TiGeO4 (space group P2_1/c, no. 14); LDA; computed band gap: 1.39 eV
MoTaS4 (space group P-6m2, no. 187), neutral sulfur vacancy (V_S) (next to 3 Mo), 24-atom supercell; PBE+D3(BJ); mean outward shift of the defect site's first shell of neighbours: -0.018 Å; largest shift of a host atom: 0.061 Å
4H-Ge; RPBE; volume: 24.6 Å³ per atom [measured: Ge (Fd-3m): volume = 22.64 Å³/atom (298 K, diffraction)]
2H-WSSe (space group P6_3mc, no. 186), 2D sheet, N = 3 layers; r2SCAN; mean electron effective mass: 0.33 electron masses